First-principles data

DFT-LDA predicts that Ti$_{2}$CO (R$\bar{3}$m) (lattice parameters set to Ti$_{2}$CN values) has a density of states N(E) averaged over approximately E$_{F}$ ± 0.2 eV of 0.387 states/eV per atom and an average electron speed at the Fermi level of 5.310 10⁵ m/s.
vdW-DF2 predicts that SrPd (Cmcm) has a density of states N(E) averaged over approximately E$_{F}$ ± 0.2 eV of 0.253 states/eV per atom and an average electron speed at the Fermi level of 3.511 10⁵ m/s.
PBE+rVV10L gives CaCuP (P6$_{3}$/mmc) (remark: doubtful) a density of states N(E) averaged over approximately E$_{F}$ ± 0.2 eV of 0.095 states/eV per atom.
DFT (PBEsol) gives TaNb$_{2}$ (I4/mmm) (lattice parameters set to TaMo$_{2}$ values) a density of states N(E) averaged over approximately E$_{F}$ ± 0.2 eV of 1.215 states/eV per atom, an average electron speed at the Fermi level of 5.334 10⁵ m/s, a Voigt–Reuss–Hill shear modulus of 58.14 GPa, an isotropic Young's modulus in the Voigt–Reuss–Hill (VRH) scheme of 162.5 GPa, an elastic tensor component C$_{11}$ of 372.6 GPa and an elastic tensor component C$_{12}$ of 212.2 GPa.
DFT-LDA gives TiMoSi (I4$_{1}$md) (remark: doubtful) a density of states N(E) averaged over approximately E$_{F}$ ± 0.2 eV of 0.676 states/eV per atom.
DFT (PBE) gives RuO$_{2}$ (P4$_{2}$/mnm) (under 1.5 GPa) a density of states N(E) averaged over approximately E$_{F}$ ± 0.2 eV of 0.579 states/eV per atom.
DFT-LDA gives LuRu2Sn (Fm-3m) a density of states N(E) averaged over approximately E$_{F}$ ± 0.2 eV of 1.136 states/eV per atom and an average electron speed at the Fermi level of 2.734 10⁵ m/s.
DFT (PBEsol) predicts that YGa$_{2}$ (P6/mmm) (+1.2% biaxial strain parallel to (0001)) has a density of states N(E) averaged over approximately E$_{F}$ ± 0.2 eV of 0.464 states/eV per atom, an average electron speed at the Fermi level of 5.914 10⁵ m/s, an intraband plasma frequency ω$_{p}$ (isotropic average) of 4.826 eV, a basal-plane Drude plasma energy ħω_p of 5.180 eV, a Drude ħω_p (c-axis component) of 4.024 eV and a mean ρ$_{0}$ × λ over crystal directions of 14.54 10⁻¹⁶ Ω m².
DFT (PBE) predicts that fcc Ir (Fm-3m) (+3.6% shear strain between [001] and [110]) has a density of states N(E) averaged over approximately E$_{F}$ ± 0.2 eV of 0.967 states/eV per atom, an average electron speed at the Fermi level of 7.481 10⁵ m/s, an intraband plasma frequency ω$_{p}$ (isotropic average) of 10.40 eV, a mean ρ$_{0}$ × λ over crystal directions of 3.728 10⁻¹⁶ Ω m², a ΔE vs. the undeformed cell of 15.27 meV per atom and a shear stress τ of 9.433 GPa. In experiments on Ir (Fm-3m), the product of resistivity and mean free path is 3.8 10⁻¹⁶ Ω m² (film, 295 K, by Fuchs' model, Fuchs-Sondheimer fit of resistivity against thickness).
DFT (PBEsol) gives ε-HfH$_{2}$ a density of states N(E) averaged over approximately E$_{F}$ ± 0.2 eV of 0.165 states/eV per atom, an average electron speed at the Fermi level of 5.111 10⁵ m/s, a Voigt–Reuss–Hill shear modulus of 36.19 GPa, an isotropic Young's modulus in the Voigt–Reuss–Hill (VRH) scheme of 100.8 GPa, an elastic tensor component C$_{11}$ of 261.3 GPa and an elastic tensor component C$_{12}$ of 110.4 GPa.
DFT (PBE) predicts that TiTaAl$_{2}$ (I4/mmm) has a density of states N(E) averaged over approximately E$_{F}$ ± 0.2 eV of 0.629 states/eV per atom and an average electron speed at the Fermi level of 4.206 10⁵ m/s.
r2SCAN meta-GGA gives AuGa$_{2}$ (Fm$\bar{3}$m) (+1.2% [001] uniaxial strain) a density of states N(E) averaged over approximately E$_{F}$ ± 0.2 eV of 0.288 states/eV per atom, an average electron speed at the Fermi level of 11.64 10⁵ m/s, an intraband plasma frequency ω$_{p}$ (isotropic average) of 7.724 eV, a basal-plane Drude plasma energy ħω_p of 7.630 eV, a Drude ħω_p (c-axis component) of 7.910 eV and a mean ρ$_{0}$ × λ over crystal directions of 10.54 10⁻¹⁶ Ω m².
RPBE predicts that AlB2-type TiB$_{2}$ (P6/mmm) (-3% biaxial strain parallel to (0001)) has a density of states N(E) averaged over approximately E$_{F}$ ± 0.2 eV of 0.123 states/eV per atom, an intraband plasma frequency ω$_{p}$ (isotropic average) of 3.840 eV, a basal-plane Drude plasma energy ħω_p of 3.875 eV, a Drude ħω_p (c-axis component) of 3.769 eV, a mean ρ$_{0}$ × λ over crystal directions of 22.10 10⁻¹⁶ Ω m² and a bulk resistivity × MFP, basal plane of 21.28 10⁻¹⁶ Ω m².
DFT (PBE) predicts that hcp Ag (P6$_{3}$/mmc) has a density of states N(E) averaged over approximately E$_{F}$ ± 0.2 eV of 0.295 states/eV per atom and an average electron speed at the Fermi level of 13.01 10⁵ m/s.
r2SCAN meta-GGA predicts that white tin (Sn) (-2.4% biaxial strain parallel to (001)) has a density of states N(E) averaged over approximately E$_{F}$ ± 0.2 eV of 0.408 states/eV per atom, an average electron speed at the Fermi level of 13.58 10⁵ m/s, an intraband plasma frequency ω$_{p}$ (isotropic average) of 9.162 eV, a basal-plane Drude plasma energy ħω_p of 9.350 eV, a Drude ħω_p (c-axis component) of 8.774 eV and a mean ρ$_{0}$ × λ over crystal directions of 8.635 10⁻¹⁶ Ω m².
AM05 gives AuPd$_{2}$In (P$\bar{3}$m1) (remark: doubtful) a density of states N(E) averaged over approximately E$_{F}$ ± 0.2 eV of 0.430 states/eV per atom and an average electron speed at the Fermi level of 6.462 10⁵ m/s.
DFT (PBEsol) gives MgGeP$_{2}$ (P3m1) (remark: doubtful) a density of states N(E) averaged over approximately E$_{F}$ ± 0.2 eV of 0.213 states/eV per atom.
DFT (PBE) predicts that CoAl (P4/mmm) (lattice parameters set to TiAl values) has a density of states N(E) averaged over approximately E$_{F}$ ± 0.2 eV of 1.620 states/eV per atom, an average electron speed at the Fermi level of 2.206 10⁵ m/s, a spin polarisation in the vicinity of the Fermi level of -69.16 %, a largest atomic spin magnetic moment of 0.865 μ_B, an intraband plasma frequency ω$_{p}$ (isotropic average) of 4.767 eV and a basal-plane Drude plasma energy ħω_p of 4.109 eV.
DFT-LDA gives Sc2BC2 (I4/mmm) a density of states N(E) averaged over approximately E$_{F}$ ± 0.2 eV of 0.383 states/eV per atom.
DFT (PBEsol) gives WTiC2 (Pmm2) a density of states N(E) averaged over approximately E$_{F}$ ± 0.2 eV of 0.837 states/eV per atom, an average electron speed at the Fermi level of 2.661 10⁵ m/s, a Voigt–Reuss–Hill shear modulus of 138.2 GPa, an isotropic Young's modulus in the Voigt–Reuss–Hill (VRH) scheme of 358.3 GPa, an intraband plasma frequency ω$_{p}$ (isotropic average) of 4.453 eV and a mean ρ$_{0}$ × λ over crystal directions of 8.542 10⁻¹⁶ Ω m².
WC predicts that hexagonal close-packed Re has a density of states N(E) averaged over approximately E$_{F}$ ± 0.2 eV of 0.783 states/eV per atom and an average electron speed at the Fermi level of 5.188 10⁵ m/s.
DFT (PBEsol) predicts that SnSi$_{7}$ (R3m) (lattice parameters set to GeSi$_{7}$ values) has a density of states N(E) averaged over approximately E$_{F}$ ± 0.2 eV of 0.106 states/eV per atom.
optB88-vdW gives WAs$_{2}$ (C2/m) a density of states N(E) averaged over approximately E$_{F}$ ± 0.2 eV of 0.397 states/eV per atom.
DFT (PBEsol) gives NbRe$_{2}$ (P$\bar{3}$m1) a density of states N(E) averaged over approximately E$_{F}$ ± 0.2 eV of 0.808 states/eV per atom, a Voigt–Reuss–Hill shear modulus of 132.4 GPa, an isotropic Young's modulus in the Voigt–Reuss–Hill (VRH) scheme of 348.4 GPa, an elastic tensor component C$_{11}$ of 488.1 GPa, an elastic tensor component C$_{12}$ of 225.8 GPa and an elastic tensor component C$_{13}$ of 231.8 GPa.
r2SCAN meta-GGA predicts that TiTa$_{2}$VC$_{4}$ (P4/mmm) has a density of states N(E) averaged over approximately E$_{F}$ ± 0.2 eV of 0.389 states/eV per atom.
PBE+D2 predicts that RuCuTi2 (P4/mmm) has a density of states N(E) averaged over approximately E$_{F}$ ± 0.2 eV of 0.953 states/eV per atom and an average electron speed at the Fermi level of 2.700 10⁵ m/s.
DFT-LDA predicts that rock-salt YS (Fm$\bar{3}$m) has a density of states N(E) averaged over approximately E$_{F}$ ± 0.2 eV of 0.417 states/eV per atom and an average electron speed at the Fermi level of 9.457 10⁵ m/s.
DFT (PBE) predicts that AlGa2 (Fm-3m) (remark: doubtful) has a density of states N(E) averaged over approximately E$_{F}$ ± 0.2 eV of 0.416 states/eV per atom and an average electron speed at the Fermi level of 12.21 10⁵ m/s.
PW91 gives SiTiN$_{2}$ (P4/nmm) a density of states N(E) averaged over approximately E$_{F}$ ± 0.2 eV of 0.391 states/eV per atom.
DFT (PBEsol) predicts that MgCNi3 (Pm-3m) (+1% biaxial strain in the (001) plane) has a density of states N(E) averaged over approximately E$_{F}$ ± 0.2 eV of 0.871 states/eV per atom, an intraband plasma frequency ω$_{p}$ (isotropic average) of 3.317 eV, a basal-plane Drude plasma energy ħω_p of 3.334 eV, a Drude ħω_p (c-axis component) of 3.282 eV, a mean ρ$_{0}$ × λ over crystal directions of 11.22 10⁻¹⁶ Ω m² and a bulk resistivity × MFP, basal plane of 11.04 10⁻¹⁶ Ω m². In experiments on unstrained MgCNi3 (Pm-3m), the plasma energy is 2.11 eV (polycrystal, 300 K, Drude-Lorentz fit to infrared conductivity).
DFT-LDA predicts that NbWSi$_{4}$ (Cmmm) has a density of states N(E) averaged over approximately E$_{F}$ ± 0.2 eV of 0.258 states/eV per atom.
WC predicts that NiAs-type TiAs has a density of states N(E) averaged over approximately E$_{F}$ ± 0.2 eV of 0.813 states/eV per atom and an average electron speed at the Fermi level of 2.961 10⁵ m/s.